DFT results

HgBe3S3Se (space group #160) by r²SCAN => volume 17.6 Å³/atom
LaAlO3 (space group Imma) by r²SCAN => volume 10.9 Å³/atom [experiment: LaAlO3 (Pm-3m): volume = 11.08 Å³/atom (diffraction)]
Ti4Si3Pt (space group #65) by vdW-DF3-opt1 => volume 14.4 Å³/atom
Cs2KOCl (space group P4/mmm) by vdW-DF3-opt1 => volume 32.6 Å³/atom
CoIn (space group #221) by r2SCAN+rVV10 => volume 14.9 Å³/atom
CsCoO2 (space group #129) by r²SCAN (remark: not the ground state) => volume 17.4 Å³/atom
chromium diboride (space group #194) by SevenNet-l3i5 (machine-learned potential) => volume 8.1 Å³/atom [experiment: CrB2 (P6/mmm): volume = 7.82 Å³/atom (diffraction)]
Au2Ag8InSb (space group C2/m) by r²SCAN => volume 18.3 Å³/atom
gamma-CuTi-type TiAg by HISS => volume 17.2 Å³/atom [experiment: TiAg (P4/mmm): volume = 17.17 Å³/atom (diffraction)]
Sr2PBr (space group #141) by MS-B86bl => volume 33.0 Å³/atom
Ca5Se4Te (space group Immm) by HSE => volume 27.5 Å³/atom
8H-silicon carbide (space group #186), +3% [1-100] uniaxial strain by PET-OMAD-S (machine-learned potential) => volume 10.6 Å³/atom [experiment: unstrained SiC (8-layer polytype, P63mc): volume = 10.34 Å³/atom (diffraction)]
Ta2O5 (space group Pmmn), at 10 GPa by GGA-PBEsol => volume 13.3 Å³/atom [experiment: Ta2O5 (Pmmm) at ambient pressure: volume = 12.73 Å³/atom (diffraction)]
Sr2Ru2NiIrAs4 (space group C222), -1.2% biaxial strain in the (010) plane by HISS => volume 19.1 Å³/atom
Pt6AuBi (space group #225) by SCAN+rVV10 => volume 16.1 Å³/atom
Ta2CrCo (space group #225) by GGA-PBEsol => volume 14.1 Å³/atom
Ga2B2As3Sb (space group #8) by HSE => volume 19.0 Å³/atom
BaMgSe2 (space group #160) by r²SCAN => volume 27.5 Å³/atom
ditantalum silicide (space group #140), +2.4% [100] uniaxial strain by OFR2 => volume 16.0 Å³/atom
AgCuInGaTe4 (space group I-4) by vdW-DF-cx => volume 30.9 Å³/atom
AsOF (space group #4) by HSE06+D3(BJ) => volume 17.0 Å³/atom
Cs2TeN2 (space group #166) by HSE => volume 37.3 Å³/atom
ZnTeO4 (space group #13), biaxial ε_∥ = +2.4%, (010) plane by r2SCAN+D3(BJ)-ATM+SOC => volume 11.4 Å³/atom
Al4PAs3 (space group #156) by GFN1-xTB (tight binding) => volume 21.5 Å³/atom
A15 Mo3Ir, -2% [111] uniaxial strain by HSE12 => volume 15.0 Å³/atom
Zr2Ti2PdPt3Si4 (space group #42) by GGA-PBEsol => volume 17.6 Å³/atom
RuNiGe2 (space group P4/mmm) by MACE-MPA-0 (machine-learned potential) => volume 13.4 Å³/atom
Sr3STe2 (space group #164) by optB88-vdW => volume 34.0 Å³/atom
Sr4Mg2Sb3As (space group Cm) by WC => volume 32.3 Å³/atom
HfSn2SSe5 (space group #156) by rVV10 => volume 26.3 Å³/atom
Zr2TaSiC4 (space group P3m1) by r²SCAN => volume 14.3 Å³/atom
TiIr (space group #65) by GGA-PBEsol => volume 14.6 Å³/atom [experiment: TiIr (P4/mmm): volume = 15.21 Å³/atom (diffraction)]